Calculated properties

Formula, Space group, System, experiment, Theory, Remark, Result
cubic Lu2O3, -, -, volume = 14.04 Å³/atom (diffraction), r²SCAN+rVV10, -, average volume per atom 14 A^3/atom
Ti8ON3, "C2/m, #12", Cl interstitial, -, DFT-r2SCAN, with the framework broken, interstitial chlorine binding energy -0.28 eV
Ca2Cu2Sn3, "Cmcm, #63", -, -, DFT-r2SCAN, -, crystallographic density D_x 5.79 g/cc; energy relative to the most stable decomposition products 42 meV per atom; cohesive energy (E_coh) 3.52 eV atom⁻¹; total DOS at the Fermi energy 0.36 per eV per atom
AgZn2BO4, "Pmn21, #31", -, -, DD-RSH-CAM with spin-orbit coupling, -, calculated bandgap energy 3.7 eV
Sm2OSe2, "P21/c, #14", -, -, r²SCAN+rVV10, 4f moments left out, magnetization M 0.0 μB/atom
Eu3Ti2O5, "Immm, #71", -, -, DFT-r2SCAN, -, average volume per atom 14 A^3/atom
(1 0 1) Nb4WSi3 surface, "I4/mcm, #140", -, -, DFT-r2SCAN, -, workfunction 4.2 eV
Ga12Al4AsP15, "R3m, #160", -, -, r²SCANh, -, ΔE_f -0.6 eV atom⁻¹
AlTi7N8, Fm-3m, -, -, DFT-PBEsol, -, magnetization M 0.0 μB/atom
perovskite HoScO3, -, -, -, r²SCAN+rVV10, -, crystallographic density D_x 7.13 g/cc; energy relative to the most stable decomposition products 8 meV per atom
Y5ScN6, C2/m, "(131) surface, atoms: as cut", -, r²SCAN+rVV10, -, ionisation potential from a semi-local functional 3.69 eV; electron affinity (semilocal DFT) 3.19 eV
Y2Ni4GaGe3, P4mm, -, -, r²SCAN+rVV10, -, average volume per atom 16 A^3/atom
Cu2GaBSe4, I-4, -, -, r²SCAN+rVV10, -, crystallographic density D_x 5.70 g/cc; energy relative to the most stable decomposition products 29 meV per atom; cohesive energy (E_coh) 3.92 eV atom⁻¹
MnGe2Se4, "Cm, #8", -, -, r²SCAN+rVV10, -, magnetization M 0.0 μB/atom
CaCu3Ga2Sb2O12, "Pn-3, #201", -, -, DFT-r2SCAN, -, calculated bandgap energy 1.8 eV
Zr4GaN2, "Cmcm, #63", -, -, r²SCAN+rVV10, -, ΔE_f -1.4 eV atom⁻¹
BaPd2Sb2, "P4/nmm, #129", "neutral missing Sb atom, at the Sb-rich extreme", -, DFT-r2SCAN, -, defect formation energy 1.2 eV
CoSbS, "Pca21, #29", nonmagnetic calculation, -, r²SCAN+rVV10, -, ΔE_f -0.4 eV atom⁻¹
Ti2TaPt5, P4/mmm, -, -, DFT-r2SCAN, -, average volume per atom 15 A^3/atom
(3 1 0) Mg2CdTe3 surface, "Cmc21, #36", -, -, DFT-r2SCAN, -, surface energy σ 0.3 J/m^2
Ag24FeP7Te32, "P1, #1", -, -, r²SCAN+rVV10, -, average volume per atom 29 A^3/atom
Nb2Cu, "I4/mmm, #139", -, -, DFT-r2SCAN, -, elastic shear modulus 52 GPa; tensile modulus 142 GPa
AgMg2AlS4, I-42m, -, -, r²SCAN+rVV10, -, bulk elastic modulus 66 GPa
(2 1 0) ZrNi4Ge2 surface, "P42/mnm, #136", nonmagnetic calculation, -, DFT-r2SCAN, -, workfunction 4.3 eV